Calculated properties

Tl2ScInS4 (P-3m1) was studied in r²SCAN+rVV10, where its volume equals 23.3 Å³/atom.
The (010) surface of Y3SiSe2 (Immm) was studied in r²SCAN, where its surface energy equals 0.85 J/m2.
Within r²SCAN+rVV10, the (12-32) surface of PbRbAt3 (R3c) (remark: perhaps lowered by a distortion) is found to have a surface energy of 0.19 J/m2.
Within r²SCAN, Ti2AlLiO6 (R3) is found to have a bulk modulus of 181 GPa.
Measurements on ScPO4 (I41/amd) find a volume of 10.50 Å³/atom (diffraction). zircon-type ScPO4 (I41/amd) was studied in r²SCAN, where its volume equals 10.5 Å³/atom.
The (10-17) surface of Ga3NaN3H (R3m) was studied in r²SCAN, where its surface energy equals 1.46 J/m2.
Within r²SCAN, the (010) surface of SnIn2MgN4 (Pmn2_1) is found to have a surface energy of 1.50 J/m2.
NaBe2AlO4 (R-3m) was studied in r²SCAN, where its net magnetic moment equals 0.00 μB/atom.
In the lab, LaP (Fm-3m) shows a volume of 27.18 Å³/atom (diffraction). Within r²SCAN, NaCl-type lanthanum phosphide is found to have a volume of 28.0 Å³/atom.
Within r²SCAN+U, V3O7 (C2/c) is found to have a free path beyond which half of the heat is carried at 300 K by the Boltzmann equation in r2SCAN+U of 20.5 nm, a share of the heat-carrying phonons' scattering that is by four-phonon collisions at 300 K by the Boltzmann equation in r2SCAN+U of 12.6 % and a share of the lattice thermal conductivity in r2SCAN+U at 300 K that is left in grains of 50 nm of 69 %.
Within r²SCAN, Ti3Al2MgO10 (Cm) is found to have an electronic permittivity of 4.27, a lowest optical vibration at Γ of 130 cm⁻¹, a highest vibration at Γ, with the longitudinal shift of 931 cm⁻¹, a lowest polar vibration of 182 cm⁻¹ and a static birefringence of 0.88.
CdZn2BeTe4 (P-4m2) was studied in DD-r²SCANH with spin-orbit coupling, where its calculated band gap equals 2.34 eV.